HgGa₄As₄S (No. 160), -2.4% biaxial strain in the (10-10) plane by HSE06 -> lattice constant c 48.65 Å, density 5.949 g/cm³, mean distance to the nearest neighbour 2.403 Å, shortest distance from Hg to its first shell of neighbours 2.520 Å, longest distance from Hg to its first shell of neighbours 2.577 Å, strain normal to the (10-10) plane 1.644 %
FeMnPt₃Ni (No. 99), at 4 GPa by PBEsol+DMFT (remark: not the ground state) -> largest lasting moment of a d shell in the paramagnet 3.539 μB, largest instantaneous moment of a d shell 3.713 μB
VRu₃O₈ (No. 12), at 5 GPa by LDA -> density of states within about 0.4 eV of the Fermi level 0.582 states/eV per atom
CaMoMnP2 (I-4m2) by PET-OMat-S (machine-learned potential) -> volume 17.0 Å³/atom
velikite (Cu₂HgSnS₄), -1.5% uniaxial strain along [100] by r2SCAN -> lattice constant c 10.99 Å, density 5.606 g/cm³, mean distance to the nearest neighbour 2.355 Å, shortest distance from Cu to its first shell of neighbours 2.304 Å, longest distance from Cu to its first shell of neighbours 2.306 Å, mean transverse strain 0.610 % [expt.: unstrained Cu2HgSnS4 (stannite, I-42m): a = 5.566, c = 10.88 Å (300 K); unstrained Cu2HgSnS4 (tetragonal, I-42m): density = 5.66 g/cm³ (X-ray density)]
TiCr5Ga2 (P-4m2), +3% uniaxial strain along [100] by HSE06 -> computed band gap 0.00 eV
Pt₂Cu₃Ga₂ (No. 160) by r2SCAN-L -> density of states within about 0.2 eV of the Fermi level 0.396 states/eV per atom
Mg₂Zn₅S₄Se₃ (No. 160) by PBEsol -> volume 21.5 Å³/atom
Pt2AgNiSi4 (Pm), -1.5% biaxial strain in the (001) plane by MACE-MPA-0 (machine-learned potential) -> volume 14.6 Å³/atom
In4Al3Sb2As5 (R3m), -1.6% biaxial strain in the (10-10) plane by PET-OMat-S (machine-learned potential) -> volume 28.2 Å³/atom
Al₄PAsSb₂ (No. 8), -1.5% uniaxial strain along [001] by HSE06 -> lattice constant a 13.77 Å, lattice constant b 4.167 Å, lattice constant c 7.088 Å, density 3.795 g/cm³, mean distance to the nearest neighbour 2.463 Å, shortest distance from As to its first shell of neighbours 2.434 Å
scheelite lutetium niobate by PBEsol -> volume 11.7 Å³/atom
Zr2Sn2S5Se3 (P3m1) by r2SCAN+D3(BJ) -> computed band gap 0.84 eV
TaSi2 (C2/m) by SOGGA -> computed band gap 0.00 eV [expt.: TaSi2 (P6422): band gap = 0 eV (a metal, no gap)]
Al₂B₆N₅P₃ (No. 156) by TM -> median energy of the optical transitions 7.150 eV
Y₅Ga₃ (No. 193) by PET-OMAD-S (machine-learned potential) -> formation energy -0.52 eV/atom
TiSi (Cmmm), +0.5% uniaxial strain along [001] by MACE-MPA-0 (machine-learned potential) -> energy relative to the unstrained cell 0.132 meV/atom, uniaxial stress, positive in tension 0.580 GPa
La₃Cu₃Sb₄ (No. 220), at 2 GPa by PBEsol -> volume 22.6 Å³/atom
Co₄Pd₃Ni (No. 71) by EAM (force field) -> volume 12.7 Å³/atom
Ti₄AlC₂O (No. 187) by AM05 -> density of states within about 0.2 eV of the Fermi level 0.368 states/eV per atom
rutile TaO2 (P42/mnm) by WC (remark: doubtful: it includes the strain energy of another functional's geometry) -> formation energy -2.64 eV/atom
TlCoCl₃ (thallium cobalt trichloride) (No. 194), spins 90° spiral by WC -> magnetic moment 0.00 μB/atom
SrPdF₆ (No. 148) by LDA (remark: doubtful) -> hole mass (harmonic mean over directions) 2.933 m_e
AgCu2SbTe4 (I-42m) by LDA (remark: doubtful: it includes the strain energy of another functional's geometry) -> formation energy 0.05 eV/atom